DFT results

Calculations on Ca2Pr3FeAl8 (R3m, #160) with GGA-PBE yield a heat of formation of -0.3 eV/atom.
With LDA, we obtain for ScIn2GaN4 (Cm, #8) (under biaxial strain of -0.5% in the (001) plane) an atomic volume of 14 A^3/atom.
With GGA-PBEsol, we obtain for rutile (titania) (remark: doubtful) an electron effective mass of 0.83 m₀. Measurements on TiO2 (anatase, I41/amd) find an electron mass of 1 m_e (single crystal).
With GGA-PBE, we obtain for TiVCu3In3 (P4mm, #99) (remark: doubtful: it includes the strain energy of another functional's geometry) a heat of formation of 0.1 eV/atom.
With PBEsol+D3, we obtain for InGa2Al3P6 (Cm, #8) (uniaxially strained by +1.6% along [001]) a directionally averaged hole effective mass (harmonic mean) of 0.279 m₀.
Calculations on MnBr2 (C2/m) (at 1 GPa) with rev-vdW-DF2 yield a maximum distance from Br to its first-shell neighbors of 2.669 Å and a relative volume change of -4.123 %.
With GFN1-xTB (tight binding), we obtain for In3P2As (P3m1, #156) an atomic volume of 27 A^3/atom.
With CHGNet 0.3.0 (machine-learned potential), we obtain for Ti2VCN2 (C2/m, #12) (under biaxial strain of -0.5% in the (100) plane) a strain energy of 0.406 meV per atom and a mean in-plane stress σ∥ (positive = tensile) of -1.331 GPa.
Calculations on BaFeF4 (Cmc21, #36) (AFM, alternating (001) planes) with WC yield a maximum site-projected spin moment of 3.590 Bohr magnetons and a total energy with respect to the ferromagnetically initialised solution of -9.70 meV per Fe atom. Measurements on BaFeF4 (Cmc21) find an ordered moment of 4.2 μB (for Fe).
Calculations on SiGe5N8 (I-4, #82) with GGA-PBEsol yield a wavenumber of the lowest-lying optical phonon at the Brillouin zone centre (negative if imaginary) of 153.6 cm⁻¹, an average high-frequency dielectric constant of 5.534, a static refractive index n(0) averaged over directions of 2.352 and a ne − no of -0.003.
Calculations on Ta2Si3C5 (I-4m2, #119) (under biaxial strain of +1.6% in the (001) plane) with GGA-PBEsol yield an atomic volume of 12 A^3/atom.
Calculations on Ge2Si (C2/m, #12) (under biaxial strain of +1% in the (010) plane) with PET-OMAD-S (machine-learned potential) yield a strain energy of 2.069 meV per atom and a mean in-plane stress σ∥ (positive = tensile) of 1.501 GPa.
With GGA-PBEsol, we obtain for Sc4Al3N7 (Immm, #71) (under biaxial strain of -2.4% in the (001) plane) (remark: doubtful: the gap is so narrow that the bands may be inverted) an electron effective mass of 0.27 m₀.
With PBE+D3(BJ), we obtain for AuTlS2 (P3m1, #156) a heat of formation of 0.0 eV/atom.
Calculations on Cs2In2Br3F3 (R3m, #160) with GGA-PBE yield a directionally averaged hole effective mass (harmonic mean) of 1.261 m₀.
Calculations on lead(II) metavanadate (C2/m, #12) (under biaxial strain of +1% in the (001) plane) with HSE yield a calculated Eg (direct) of 3.347 eV. Experimentally, unstrained PbV2O6 (Pnma) has a band gap of 2.6 eV.